Simulation summary

antiperovskite Ti3InC (Pm-3m) by revPBE → formation energy from the elements -0.56 eV atom⁻¹
InTe (P63/mmc) by PBEsol+D3(BJ) → computed band gap 0.16 eV [measured: InTe (P63/mmc): band gap 2.1 eV (film, 1 layer, scanning tunnelling spectroscopy)]
defect chalcopyrite cadmium gallium telluride (#82) by PBEsol → computed band gap 1.13 eV
ScAlO₃ (scandium orthoaluminate) (#8) by PBEsol (remark: doubtful) → hole effective mass mh* harmonically averaged over directions 1.703 m_0
Cs₂GdAgCl₆ (#225) by PBE+U → magnetization M 0.70 μB per atom
Rb₂NaAlF₆ (#225), lattice fixed to that of K₂NaAlF₆ by PBE+D3(BJ) (remark: doubtful) → hole effective mass mh* harmonically averaged over directions 3.959 m_0
Na₂PtO₂ (#71) by PBEsol → computed band gap 1.34 eV
CdAl₂Se₂Te₂ (#5), +3% (001) biaxial strain, out-of-plane dimension fixed by PBEsol → computed band gap 1.43 eV
hexagonal cadmium monosulfide by PBEsol → θD from elastic constants 214.4 K [measured: Debye temperature 220 K (wurtzite)]
W₃ZrO₈ (#10) by r²SCAN → mean atomic volume 11.5 Å³/atom
Ag3Cu3Sn2 (Pmm2) by MACE-MPA-0 (machine-learned potential) → mean atomic volume 17.1 Å³/atom
Ta6CN2 (P312) by PBEsol → density of states N(E) averaged over approximately EF ± 0.2 eV 0.294 states/eV per atom
cubic BaTiO3 (Pm-3m), at 1.5 GPa by PBE (remark: doubtful) → hole effective mass mh* harmonically averaged over directions 1.158 m_0
SrCaTi₂O₆ (#123) by LDA+U → computed band gap 2.34 eV
BaSrNiWO6 (F-43m), +0.8% uniaxial strain along [001] by PBEsol → largest single-site spin moment (m_max) 1.578 μB, elastic strain energy 0.395 meV per atom, applied uniaxial stress (σ > 0 for tension) 1.423 GPa
Ti3Sn (Pm-3m) by SCAN → density of states N(E) averaged over approximately EF ± 0.2 eV 1.202 states/eV per atom, mean carrier speed at the Fermi energy 1.939 10⁵ m/s